First-principles data

| Compound | Space group | Case | Method | Result | experiment |
|---|---|---|---|---|---|
| MgMn₂(PO₄)₂ | P-1, no. 2 | - | r2SCAN+U | share of the positive part of the expansion at 300 K that modes with a negative Grüneisen parameter cancel, by r2SCAN+U 13 %; mean linear thermal expansion at 300 K in the full quasi-harmonic approximation by r2SCAN+U 6.5 10⁻⁶/K; thermoelastic relaxation strength at 300 K by r2SCAN+U 3.61 parts per thousand | - |
| beta-GaS | P63/mmc | - | r2SCAN+rVV10 | lattice thermal conductivity along a at 300 K by the Boltzmann equation in r2SCAN 41.11 W/(m K); lattice thermal conductivity along b at 300 K by the Boltzmann equation in r2SCAN 41.11 W/(m K); lattice thermal conductivity along c at 300 K by the Boltzmann equation in r2SCAN 3.07 W/(m K); free path beyond which half of the heat is carried at 300 K by the Boltzmann equation in r2SCAN 153.1 nm; mean lattice thermal conductivity with one isotope of each element at 300 K by the Boltzmann equation in r2SCAN 30.50 W/(m K); share of the heat-carrying phonons' scattering that is by four-phonon collisions at 300 K by the Boltzmann equation in r2SCAN 10.0 % | thermal conductivity 10 W/(m K) (single crystal, in the basal plane, 295 K, steady-state heat flow) |
| BaMgTe2 | Pnma | (001) surface | r2SCAN+rVV10 | surface energy 0.57 J/m2 | - |
| Na₂SO₄ | Fd-3m, no. 227 | - | DFT-r2SCAN | volume 11.2 Å³/atom | Na2SO4 (Cmcm): volume 12.57 Å³/atom (diffraction) |
| Y₅SbSe₄ | Immm, no. 71 | - | r2SCAN+rVV10 | calculated band gap 0.00 eV | - |
| LaSeI | R-3m | - | DFT-HSE06 | calculated band gap 3.34 eV | - |
| Cu2MgSiSeS3 | Pmn21 | - | r2SCAN+rVV10 | shear modulus 28 GPa; Young's modulus 76 GPa | - |
| Hf₅Zr₂N₂ | C2/m, no. 12 | - | DFT-r2SCAN | bulk modulus 142 GPa | - |
| C-type Y₂O₃ | - | - | r2SCANh, of the electrons alone, at long wavelengths | birefringence 0.000; refractive index 1.895 | refractive index 1.914 (ceramic, at 587.6 nm) |
| C49-TiSi₂ | - | - | r2SCAN, with independent particles | film's extinction coefficient k at 193 nm 3.18; film's refractive index n at 193 nm 1.87; thickness for an optical density of 3 at 193 nm 33 nm | - |
| LiScO₂ | R-3m, no. 166 | - | GW (G0W0 from r2SCAN) | calculated band gap 6.64 eV | - |
| Mn₂Pd₆Cu | P4₂/mnm, no. 136 | (201) surface plane | r2SCAN+rVV10 | surface energy 2.01 J/m2 | - |